Compound & Symmetry & System & Functional & Remark & Result & measured \\
\hline
Ni$_{3}$AuSn$_{2}$ & No. 191 & in the Ni$_{3}$InSn$_{2}$ lattice & HISS & - & magnetic moment per atom 0.04 Bohr magnetons per atom & - \\
YAlCO & No. 166 & - & GGA-PBEsol & - & hole effective mass m$_{h}$* harmonically averaged over directions 0.403 mₑ; Hill shear modulus 108.2 GPa; isotropic Young's modulus in the Voigt–Reuss–Hill (VRH) scheme 265.6 GPa; elastic stiffness constant C$_{11}$ 311.1 GPa; elastic stiffness constant C$_{12}$ 77.02 GPa & - \\
TiZn3 & P63/mmc & - & BLYP & - & density of states N(E) averaged over approximately E$_{F}$ ± 0.2 eV 0.514 states/eV per atom & - \\
In2Al2PAs3 & P-4m2 & - & HSE12 & - & volume 24.8 A^3/atom & - \\
ordered Mg$_{0.5}$Cd$_{0.5}$CN$_{2}$ & No. 166 & 1:1 superlattice & TASK & - & hole effective mass m$_{h}$* harmonically averaged over directions 1.231 mₑ & - \\
GaNbO4 & C2/m & - & optPBE-vdW & - & volume 12.9 A^3/atom & GaNbO4 (C2): volume = 12.59 Å³/atom (diffraction) \\
SnSi3 & Imm2 & -0.8% uniaxial strain along [001] & GGA-PBEsol & - & volume 23.1 A^3/atom & - \\
Rb$_{2}$ZrClI$_{3}$Br$_{2}$ & No. 8 & - & HSE06 hybrid DFT & - & crystallographic density D$_{x}$ 3.772 g/cc; mean nearest-neighbor separation 2.858 Å; unit cell dimension a 10.92 Å; b-axis lattice constant 11.76 Å; c 7.797 Å; β angle of the conventional unit cell 132.5 ° & - \\
ordered Mg$_{0.5}$Cd$_{0.5}$Se & No. 8 & - & PET-OMAD-S (machine-learned potential) & - & Hill shear modulus 12.44 GPa; isotropic Young's modulus in the Voigt–Reuss–Hill (VRH) scheme 34.31 GPa; highest Gamma-point phonon wavenumber of the calculated cell 282.6 cm⁻¹; formation energy referenced to the P63mc phases of CdSe and MgSe 3.535 meV/atom; polycrystalline Poisson's ratio ν (Hill average) 0.379; v$_{L}$ (polycrystal) 3.765 km/s & - \\
BaPtSeO$_{6}$ & No. 149 & in the BaPtTeO$_{6}$ lattice & evGW@r²SCAN & - & computed band-gap energy 4.23 eV & - \\
ordered Ba$_{0.25}$Sr$_{0.75}$Cl$_{2}$ & No. 221 & - & GGA-PBEsol & - & bulk modulus K 37 GPa & - \\
SnPbMg$_{2}$SeTe$_{3}$ & No. 6 & - & r²SCAN+rVV10 & - & hole effective mass m$_{h}$* harmonically averaged over directions 0.573 mₑ & - \\
nickel(II) sulfide & No. 225 & - & MS-PBEl & - & volume 13.1 A^3/atom & NiS (R3m): volume = 13.96 Å³/atom (diffraction) \\
Sc$_{2}$NbZn & No. 123 & (100)-plane biaxial strain: -1.2% & HSE06 hybrid DFT & - & computed band-gap energy 0.00 eV & - \\
NiCuAl$_{2}$ & No. 8 & - & HSE06 hybrid DFT & doubtful: it includes the strain energy of another functional's geometry & heat of formation -0.42 eV atom⁻¹ & - \\
two-layer pseudowollastonite (calcium metasilicate) & No. 15 & +2.4% axial strain in the [001] direction & r²SCAN+D3(BJ)-ATM & - & average high-frequency dielectric constant 2.718; long-wavelength index of refraction (isotropic average) 1.649 & unstrained CaSiO3 (α, pseudowollastonite, C2/c): refractive index = 1.615 \\
ordered MoS$_{1.75}$Se$_{0.25}$ & No. 8 & - & DFT-LDA & - & hole effective mass m$_{h}$* harmonically averaged over directions 0.785 mₑ & - \\
YSc$_{2}$InN$_{4}$ & No. 160 & - & MACE-MPA-0+D3(BJ) (machine-learned potential) & without LO-TO splitting & highest Γ-point phonon frequency 593 cm⁻¹ & - \\
Y$_{6}$BiO$_{12}$ & No. 148 & (11$\bar{2}$0)-plane biaxial strain: -1.5% & r2SCAN meta-GGA & - & minimum optical phonon frequency ω$_{min}$ at the Γ point (imaginary modes negative) 123.7 cm⁻¹ & - \\
TlSbTeO6 & P312 & +2% biaxial strain in the (0001) plane, other dimensions held & r2SCAN meta-GGA & without LO-TO splitting & highest Γ-point phonon frequency 654 cm⁻¹ & - \\
Pb4SSe2Te & R3m & -1.5% biaxial strain in the (11-20) plane & r²SCANh & - & volume 29.3 A^3/atom & - \\
B$_{2}$PAs & No. 122 & - & PBEsol on HSE06 bands with spin–orbit coupling & - & μ$_{h}$ in the basal plane at room temperature 1315 cm2/V·s; μ$_{h}$,c (300 K) 1300 cm2/V·s; mean mobility of holes parallel to the strained plane at room temperature 1308 cm2/V·s; out-of-plane hole mobility at room temperature (normal to the strain plane) 1315 cm2/V·s & - \\
TaVMoRu & P4mm & - & r2SCAN meta-GGA & - & density of states N(E) averaged over approximately E$_{F}$ ± 0.2 eV 0.374 states/eV per atom; mean Fermi velocity ⟨v$_{F}$⟩ 3.977 10⁵ m/s & - \\
strontium phosphide & No. 12 & - & r2SCAN meta-GGA & doubtful & hole effective mass m$_{h}$* harmonically averaged over directions 0.916 mₑ & - \\
Ni$_{6}$SiAs & No. 123 & - & HISS & - & Hill shear modulus 95.95 GPa; isotropic Young's modulus in the Voigt–Reuss–Hill (VRH) scheme 253.3 GPa; elastic stiffness constant C$_{11}$ 346.3 GPa; elastic stiffness constant C$_{12}$ 181.0 GPa; elastic stiffness constant C$_{13}$ 178.7 GPa; elastic stiffness constant C$_{33}$ 344.8 GPa & - \\
MgHg2Zn3Te6 & P3m1 & -3.6% uniaxial strain along [0001], other dimensions held & PET-OMAD-S+D3(BJ) (machine-learned potential) & - & strain energy per atom 10.99 meV/atom; applied uniaxial stress (σ > 0 for tension) -3.343 GPa & - \\
PtS$_{2}$Cl$_{2}$ & No. 12 & +0.8% axial strain in the [010] direction & vdW-DF-cx & without LO-TO splitting & highest Γ-point phonon frequency 437 cm⁻¹ & - \\
Ba2CaWO6 & C2/m & -2% uniaxial strain along [001] & r2SCAN meta-GGA & - & longest Ba–X distance (X = first-shell neighbor) 3.098 Å; ⟨ε$_{⊥}$⟩ 0.610 % & - \\
CaZrIr$_{2}$ & No. 123 & (001)-plane biaxial strain: -3% & SOGGA & - & density of states N(E) averaged over approximately E$_{F}$ ± 0.2 eV 0.343 states/eV per atom; strain energy per atom 25.93 meV/atom; mean in-plane stress (negative in compression) -7.256 GPa & - \\
ZnCrF$_{6}$ & No. 148 & - & GGA-PBEsol & - & crystallographic density D$_{x}$ 3.951 g/cc; mean nearest-neighbor separation 1.850 Å; c 13.29 Å; avg. NN distance at the Zn site (6 neighbors) 2.016 Å & - \\
MgY$_{2}$O$_{4}$ & No. 64 & - & HSE06 hybrid DFT & - & computed min. direct gap 5.743 eV & - \\
Na2HgS2 & I4/mmm & - & PET-OMAD-S (machine-learned potential) & - & heat of formation -0.77 eV atom⁻¹ & - \\